Simulation summary

When NaLiSe in R-3m is calculated with PBEsol+D3, the volume is 20 Å³ per atom.
We ran r2SCAN on NiAuSn in I4/mmm (-0.75% uniaxial strain along [100]) and found that its volume is 17 Å³ per atom.
When A15 W (+0.5% uniaxial strain along [110]) is calculated with GFN1-xTB (tight binding), the volume is 18 Å³ per atom. Experiment gives unstrained W (Pm-3n) a volume of 16.42 Å³/atom (diffraction).
When palmierite-type Ba₃Nb₂O₈ (-0.8% biaxial strain in the (0001) plane) is calculated with SevenNet-l3i5 (machine-learned potential), the volume is 18 Å³ per atom. Experimentally, unstrained Ba3Nb2O8 (R-3m) has a volume of 17.29 Å³/atom (diffraction).
We ran PBEsol on La2RuTe in R-3m and found that its volume is 29 Å³ per atom.
We ran r2SCAN on MnAl in Cmcm and found that its volume is 14 Å³ per atom.
When InCl₂Br in C2/m is calculated with r2SCAN+D3(BJ), the volume is 28 Å³ per atom.
We ran CHGNet 0.3.0 (machine-learned potential) on ordered In₀.₇₅Al₀.₂₅As in Pm and found that its volume is 28 Å³ per atom.
When BaSr₂SnO in P4/mmm is calculated with MACE-MPA-0 (machine-learned potential), the volume is 30 Å³ per atom.
We ran WC on AgAlS₂ in R3m and found that its volume is 18 Å³ per atom. Experiment gives AgAlS2 (P3m1) a volume of 18.14 Å³/atom (diffraction).
We ran SevenNet-0 (machine-learned potential) on Ga₂AlN₃ in I4̄m2 (-0.75% biaxial strain in the (110) plane) and found that its volume is 11 Å³ per atom.
When Mg₂HfTiN₄ in P2/m (+1% uniaxial strain along [001]) is calculated with PBEsol, the volume is 11 Å³ per atom.
We ran PET-OMAD-S (machine-learned potential) on InAl₂P₂As in I4̄m2 and found that its volume is 23 Å³ per atom.
We ran r2SCAN on Ag₂HgSnS₂TeSe in Cm and found that its volume is 28 Å³ per atom.
We ran LDA on Y₃Ge₂ in R3̄m and found that its volume is 27 Å³ per atom.
We ran r2SCAN+D3(BJ) on Nb₃VSe₁₀ in Pm and found that its volume is 26 Å³ per atom.